First-principles data

compound & symmetry & case & theory & remark & result & experiment \\
\hline
orthorhombic Bi4Ti3O12 & Aea2, no. 41 & - & DFT-r2SCAN & - & theoretical least direct gap 2.99 eV; theoretical band gap with spin-orbit coupling 2.72 eV & band gap = 3.33 eV (orthorhombic layered perovskite (Aurivillius), powder, UV-vis diffuse reflectance spectroscopy) \\
Zn2Mn3O8 & P6_3mc, no. 186 & 300 K & r²SCAN+U & - & lattice thermal conductivity 13 W/(m K); isotopically pure lattice thermal conductivity 14 W/(m K); lattice thermal conductivity in 100 nm grains 7.5 W/(m K); lattice thermal diffusivity 4.6 mm²/s; isochoric heat capacity 2.94 MJ/(m³ K); heat capacity weighted anharmonic linewidth percent of frequency 1.0 & - \\
Gd3BiO7 & Cmcm & - & DFT-r2SCAN & - & mean phonon frequency (Gd) 128 cm-1; mean phonon frequency (Bi) 167 cm-1; mean phonon frequency (O) 389 cm-1 & - \\
Sn3TeS8 & R-3m, no. 166 & holes & r²SCAN + spin-orbit coupling & The undoped crystal's own electrons and holes change the coefficient by 10 μV/K or more up to 10¹⁹ per cm³ at 600 K and up to 10¹⁹ at 900 K, and the second set's often at heavier doping and lower temperature too. Those values, of which some even have their sign reversed, hang on the gap, and on giving electrons and holes the same relaxation time. r2SCAN usually makes a gap too narrow. HSE06 gives these bands a gap of 0.96 eV & Seebeck coefficient at 300 K (doping 1e+18 per cm³) 642 μV/K; Seebeck coefficient at 300 K (doping 1e+19 per cm³) 444 μV/K; Seebeck coefficient at 300 K (doping 1e+20 per cm³) 247 μV/K; Seebeck coefficient at 300 K (doping 1e+21 per cm³) 68 μV/K & - \\
beta-MoO3 & P2_1/c, no. 14 & 300 K & DFT-r2SCAN & - & lattice thermal conductivity 5.2 W/(m K); isotopically pure lattice thermal conductivity 5.2 W/(m K); lattice thermal conductivity in 100 nm grains 4.6 W/(m K); lattice thermal diffusivity 2.3 mm²/s; isochoric heat capacity 2.21 MJ/(m³ K); heat capacity weighted anharmonic linewidth percent of frequency 2.4 & - \\
In2Te5 & C2/m, no. 12 & n-type carriers & HSE06 + spin-orbit coupling & - & Seebeck coefficient at 900 K (doping 1e+18 per cm³) -578 μV/K; Seebeck coefficient at 900 K (doping 1e+19 per cm³) -395 μV/K; Seebeck coefficient at 900 K (doping 1e+20 per cm³) -211 μV/K; Seebeck coefficient at 900 K (doping 1e+21 per cm³) -76 μV/K & - \\
CuIn3P2Te2 & P-4m2, no. 115 & 300 K & r²SCAN+rVV10 & - & frequency below which heat is carried (50%) 39 cm-1; frequency below which heat is carried (90%) 81 cm-1 & - \\
ScGaO3 & R-3, no. 148 & 600 K & DFT-r2SCAN & - & median free path (heat carriers) 21 nm; median speed (heat carriers) 4.2 km/s; median lifetime (heat carriers) 4.1 ps & - \\